First-principles data

Task: estimate the PBEsol result for Mo2AlSb3 in P-4m2, #115 (remark: without LO-TO splitting).
Answer: top zone-centre optical mode 355 cm^-1

Q: What does PBEsol give for SrNi2Si2 in I4/mmm, #139 (remark: without LO-TO splitting)?
A: The top zone-centre optical mode is 352 cm^-1.

Q: What does PBEsol give for ordered In0.8Ga0.2N in I-4, #82 (remark: without LO-TO splitting)?
A: The top zone-centre optical mode is 599 cm^-1.

Q: What does PET-OMat-S (machine-learned potential) give for NaIrTe2 in P63/mmc, #194 (biaxially strained by -0.75% in the (0001) plane) (remark: without LO-TO splitting)?
A: The top zone-centre optical mode is 177 cm^-1.

As measured, unstrained YInO3 (P63cm) has a highest zone-centre phonon of 611 cm⁻¹ (powder, 295 K, Raman).
Task: estimate the MACE-MPA-0 (machine-learned potential) result for YInO3 in P63/mmc (on the lattice of LaInO3) (remark: without LO-TO splitting).
Answer: top zone-centre optical mode 569 cm^-1

Task: estimate the r²SCAN result for CsSrCO3F in P-6m2, #187 (remark: without LO-TO splitting).
Answer: top zone-centre optical mode 1446 cm^-1

Task: estimate the PBEsol result for PdSbAs in Pmn21 (+0.8% biaxial strain in the (001) plane) (remark: without LO-TO splitting).
Answer: top zone-centre optical mode 228 cm^-1

Q: What does PBEsol give for ZrCoAs in F-43m (-1.2% biaxial strain in the (001) plane) (remark: without LO-TO splitting)?
A: The top zone-centre optical mode is 267 cm^-1.

Q: What does PET-MAD-S 1.6 (machine-learned potential) give for Sc2Pd2AgAu in Amm2, #38 (remark: without LO-TO splitting)?
A: The top zone-centre optical mode is 241 cm^-1.

Task: estimate the rVV10 result for bismuth disulfide in C2/m, #12 (remark: without LO-TO splitting).
Answer: top zone-centre optical mode 457 cm^-1

Q: What does LDA give for Cd5OS4 in I-4m2, #119 (remark: without LO-TO splitting)?
A: The top zone-centre optical mode is 401 cm^-1.

Q: What does r²SCAN give for Ni3S in Cmcm, #63 (with the lattice vectors of Pd3S) (remark: without LO-TO splitting)?
A: The top zone-centre optical mode is 328 cm^-1.

Task: estimate the PBEsol result for cubic manganese hexafluorozirconate (remark: without LO-TO splitting).
Answer: top zone-centre optical mode 628 cm^-1

Task: estimate the HSE03 result for ScCo2Hf in Fm-3m, #225 (remark: without LO-TO splitting).
Answer: top zone-centre optical mode 255 cm^-1

Q: What does PET-OMAD-S (machine-learned potential) give for InAl4As3P2 in Imm2 (remark: without LO-TO splitting)?
A: The top zone-centre optical mode is 428 cm^-1.

Q: What does PBEsol give for MoSi2-type Zr2Pd in I4/mmm (remark: without LO-TO splitting)?
A: The top zone-centre optical mode is 228 cm^-1.